Simulation summary

FeBi₃O (Pm3̄m)
functional: r2SCAN meta-GGA
remark: not the ground state; doubtful
net moment: 0.5 μB per atom

Hg₅SSeTe₃ (R3m), uniaxially strained by -2% along [0001]
functional: SevenNet-l3i5 (machine-learned potential)
lowest optical phonon at the zone centre (negative if imaginary): 12.04 cm⁻¹

CrMoV₂ (Fm3̄m), +1.5% uniaxial deformation along [110], cell otherwise fixed
functional: HSE06 hybrid DFT
lowest optical phonon at the zone centre (negative if imaginary): 235.9 cm⁻¹

SnInPd (P6₃mc)
functional: r2SCAN meta-GGA
volume: 22 Å³ per atom

Ru₃Sc₂Hf (P4/mmm)
functional: MS1
energy of formation: -0.7 eV per atom

ZnMg₃O₄ (P6̄m2), under biaxial strain of -0.75% in the (0001) plane
functional: LAK
volume: 11 Å³ per atom

2H-WSe₂, at a pressure of 0.5 GPa
functional: vdW-DF
volume: 23 Å³ per atom
measured: WSe2 (P63/mmc) at ambient pressure: volume = 20.15 Å³/atom (diffraction)

AlOsMoLi (F4̄3m), under biaxial strain of +2.4% in the (001) plane
functional: HSE06 hybrid DFT
computed band gap: 0.0 eV